Au substituting for Ni (site 2 of 2) in Ni2AgCuIn8 (space group P422) (1 in 4) was studied in r²SCAN, where its unit-cell parameter a equals 6.670 angstrom, its lattice parameter c equals 5.421 angstrom, its average distance from the impurity site to the 10 nearest atoms equals 2.848 angstrom and its lattice volume change on a per-atom basis equals 2.427 %. Erbium on the titanium site (ErTi) in β-AuTi₃ (space group Pm-3n) (1 in every 24 substituted) was studied in GGA-PBEsol, where its unit-cell parameter a equals 5.069 angstrom, its average distance from the impurity site to the 14 nearest atoms equals 3.004 angstrom and its lattice volume change on a per-atom basis equals 1.873 %. Sn₂GaCuO₆ (space group R3) was studied in r²SCAN, where its unit-cell parameter a equals 5.310 angstrom and its lattice parameter c equals 13.87 angstrom. LuHCl (space group R-3m) was studied in r2SCAN+D3(BJ), where its unit-cell parameter a equals 3.609 angstrom, its lattice parameter c equals 26.87 angstrom, its density ρ equals 6.950 g/cm3, its ⟨dNN⟩ equals 2.298 angstrom and its mean interlayer d-spacing equals 8.955 angstrom. Within r²SCAN, cadmium on the gold site (CdAu) in Zn₃AuCa (space group C2/c) (1 in every 6 substituted) is found to have a unit-cell parameter a of 5.857 angstrom, a unit-cell parameter b of 11.37 angstrom, a lattice parameter c of 5.820 angstrom, an average distance from the impurity site to the 5 nearest atoms of 2.676 angstrom and a lattice volume change on a per-atom basis of 0.927 %. Within r²SCAN, niobium on the titanium site (NbTi) (site 1 of 3) in Fe₄RuTi₅ (space group P4/mmm) (1 in every 20 substituted) is found to have a unit-cell parameter a of 2.973 angstrom, a lattice parameter c of 14.85 angstrom, an average distance from the impurity site to the 8 nearest atoms of 2.574 angstrom and a lattice volume change on a per-atom basis of 0.484 %. Within r²SCAN, Pd substituting for P (site 4 of 4) in beta-ZnP2 (space group P21/c) (6.25% Pd) is found to have a unit-cell parameter a of 8.796 angstrom, a unit-cell parameter b of 7.275 angstrom, a lattice parameter c of 7.619 angstrom, an average distance from the impurity site to the 4 nearest atoms of 2.423 angstrom and a lattice volume change on a per-atom basis of 1.029 %. Within r²SCAN, Mn₃Ta₂Ge (space group P6₃/mmc) is found to have a unit-cell parameter a of 4.896 angstrom and a lattice parameter c of 7.954 angstrom. Within r²SCAN, Ti substituting for Hf in HfPd3 (space group Pm-3m) (1 in 8) is found to have a unit-cell parameter a of 3.971 angstrom, an average distance from the impurity site to the 12 nearest atoms of 2.793 angstrom and a lattice volume change on a per-atom basis of -0.760 %. Within GGA-PBEsol, gallium on the boron site (GaB) in Ir₃TbB₂ (space group P6/mmm) (1 in every 12 substituted) is found to have a unit-cell parameter a of 5.412 angstrom, a lattice parameter c of 3.178 angstrom, an average distance from the impurity site to the 6 nearest atoms of 2.480 angstrom and a lattice volume change on a per-atom basis of 2.068 %. Within r²SCAN, AgVF6 (space group R-3) is found to have a unit-cell parameter a of 5.140 angstrom and a lattice parameter c of 14.57 angstrom. Within r²SCAN, Sr₄S₃ (space group R-3m) is found to have a unit-cell parameter a of 4.265 angstrom, a lattice parameter c of 42.18 angstrom, a density ρ of 3.349 g/cm3, a ⟨dNN⟩ of 3.012 angstrom and a separation of the closest pair of atoms of 3.012 angstrom. Ga₂Ir₂Fe₂TiZr (space group P-4m2) was studied in HSE, where its unit-cell parameter a equals 4.285 angstrom, its lattice parameter c equals 6.088 angstrom, its density ρ equals 11.51 g/cm3, its ⟨dNN⟩ equals 2.609 angstrom and its average distance d_avg from Zr to the 8 nearest atoms equals 2.668 angstrom. Zn₄IrY₅ (space group P4/mmm) was studied in r²SCAN, where its unit-cell parameter a equals 3.529 angstrom, its lattice parameter c equals 17.72 angstrom, its density ρ equals 6.760 g/cm3, its ⟨dNN⟩ equals 3.038 angstrom and its separation of the closest pair of atoms equals 2.975 angstrom. WMn₂Ba₃O₉ (space group P-3m1) was studied in r²SCAN, where its unit-cell parameter a equals 5.689 angstrom and its lattice parameter c equals 7.000 angstrom. Within r²SCAN, rhenium on the tungsten site (ReW) in W₃Ti (space group R-3m) (1 in every 24 substituted) is found to have a unit-cell parameter a of 8.896 angstrom, a lattice parameter c of 2.765 angstrom, an average distance from the impurity site to the 8 nearest atoms of 2.724 angstrom and a lattice volume change on a per-atom basis of -0.292 %. Within r²SCAN, mercury on the indium site (HgIn) (next to 4 P) in Ga₃In₃P₂As₄ (space group P3m1) (1 in every 9 substituted) is found to have a unit-cell parameter a of 4.089 angstrom, a lattice parameter c of 20.41 angstrom, an average distance from the impurity site to the 4 nearest atoms of 2.533 angstrom and a lattice volume change on a per-atom basis of -0.303 %. Iron on the platinum site (FePt) in 1T-PtS₂ (1 in every 9 substituted) was studied in r2SCAN+rVV10, where its unit-cell parameter a equals 3.541 angstrom, its lattice parameter c equals 5.016 angstrom, its average distance from the impurity site to the 6 nearest atoms equals 2.305 angstrom and its lattice volume change on a per-atom basis equals -4.108 %. Within GGA-PBEsol, a (11-20) film of CoCuSn4 (about 9 Å thick ({110} on the underlying cubic axes)) is found to have a unit-cell parameter a of 7.629 angstrom, a unit-cell parameter b of 7.655 angstrom, a ⟨dNN⟩ of 2.600 angstrom and a z_max − z_min of the atomic positions of 6.763 angstrom. Phosphorus on the oxygen site (PO) in Fe₂O₃ (space group R-3c) (1 in every 24 substituted) was studied in r²SCAN, where its unit-cell parameter a equals 5.007 angstrom, its lattice parameter c equals 13.73 angstrom, its average distance from the impurity site to the 4 nearest atoms equals 2.121 angstrom and its lattice volume change on a per-atom basis equals 14.69 %. Within HSE, lead on the aluminum site (PbAl) (site 3 of 3) in Al₄CO₄ (space group Cmc2₁) (12.5% Pb substitution) is found to have a unit-cell parameter a of 5.879 angstrom, a unit-cell parameter b of 8.566 angstrom, a lattice parameter c of 9.395 angstrom, an average distance from the impurity site to the 4 nearest atoms of 2.297 angstrom and a lattice volume change on a per-atom basis of 5.863 %. Within r2SCAN+D3(BJ), Bi2SSe2 (space group C2/m) is found to have a unit-cell parameter a of 7.092 angstrom, a unit-cell parameter b of 4.093 angstrom, a lattice parameter c of 9.928 angstrom, a density ρ of 7.212 g/cm3, a ⟨dNN⟩ of 2.868 angstrom and an average distance d_avg from Bi to the 6 nearest atoms of 2.912 angstrom. Zn substituting for Pd (site 1 of 3) in Sr2Pd4CuGa3 (space group P-4m2) (25% Zn) was studied in r²SCAN, where its unit-cell parameter a equals 4.395 angstrom, its lattice parameter c equals 10.22 angstrom, its average distance from the impurity site to the 4 nearest atoms equals 2.550 angstrom and its lattice volume change on a per-atom basis equals 0.977 %. Arsenic on the nitrogen site (AsN) in WZn₃N₄ (space group I-42m) (1 in every 16 substituted) was studied in r²SCAN, where its unit-cell parameter a equals 4.681 angstrom, its lattice parameter c equals 9.230 angstrom, its average distance from the impurity site to the 4 nearest atoms equals 2.331 angstrom and its lattice volume change on a per-atom basis equals 4.170 %. Within r²SCAN, Pb₇S₃Se₄ (space group Cm) is found to have a unit-cell parameter a of 7.458 angstrom, a unit-cell parameter b of 4.306 angstrom and a lattice parameter c of 24.73 angstrom. Within r²SCAN, SnCoCuSe₄ (space group Imma) is found to have a unit-cell parameter a of 7.393 angstrom, a unit-cell parameter b of 7.507 angstrom, a lattice parameter c of 10.53 angstrom, a density ρ of 6.328 g/cm3, a ⟨dNN⟩ of 2.459 angstrom and an average distance d_avg from Sn to the 6 nearest atoms of 2.671 angstrom. ZnRh₂Sr₃ (space group R-3c) was studied in r²SCAN, where its unit-cell parameter a equals 8.785 angstrom and its lattice parameter c equals 14.90 angstrom. Within GGA-PBEsol, CoY₃ (space group Pnma) is found to have a unit-cell parameter a of 6.856 angstrom, a unit-cell parameter b of 9.336 angstrom, a lattice parameter c of 6.174 angstrom, a density ρ of 5.473 g/cm3, a ⟨dNN⟩ of 2.670 angstrom and a separation of the closest pair of atoms of 2.623 angstrom. Measurements on it find a = 7.024, b = 9.429, c = 6.358 Å (single crystal, 180 K, single-crystal neutron diffraction, on the paper's own axes). Carbon on the nitrogen site (CN) (site 1 of 2) in Mo₃NbTi₂N₆ (space group R3) (1 in every 24 substituted) was studied in r²SCAN, where its unit-cell parameter a equals 4.968 angstrom, its lattice parameter c equals 16.87 angstrom, its average distance from the impurity site to the 6 nearest atoms equals 2.168 angstrom and its lattice volume change on a per-atom basis equals 0.266 %. Within r²SCAN, Co₃Rh₃WTi (space group P-4m2) is found to have a unit-cell parameter a of 3.681 angstrom and a lattice parameter c of 7.477 angstrom. Within r²SCAN, Ba substituting for Sr (12-fold site) in Sr2Mg5Si3 (space group Cmm2) (1 in 6) is found to have a unit-cell parameter a of 6.388 angstrom, a unit-cell parameter b of 6.398 angstrom, a lattice parameter c of 11.89 angstrom, an average distance from the impurity site to the 12 nearest atoms of 3.535 angstrom and a lattice volume change on a per-atom basis of 1.112 %. Within r²SCAN, Cd substituting for Mn in LaMnO3 (space group Pnma) (1 in 8) is found to have a unit-cell parameter a of 5.593 angstrom, a unit-cell parameter b of 7.877 angstrom, a lattice parameter c of 5.568 angstrom, an average distance from the impurity site to the 6 nearest atoms of 2.201 angstrom and a lattice volume change on a per-atom basis of 2.044 %.